A neutral indium vacancy in Mn2In2Ti4N5 (P-3m1) (under indium-rich conditions) was studied in DFT (r2SCAN), where its energy of formation equals 0.04 eV. The (10-10) surface of Hf2Hg (P63/mmc) was studied in DFT (r2SCAN), where its work function φ equals 4.03 eV. Within RPBE, the (0001) surface of In3Te2 (P-3m1) is found to have a ΔE_CO* (RPBE) of -0.01 eV. Measurements on GeTe (Fm-3m) find a volume of 26.81 Å³/atom (diffraction). Within rev-vdW-DF2, α-GeTe is found to have an atomic volume of 27.6 Å³ per atom.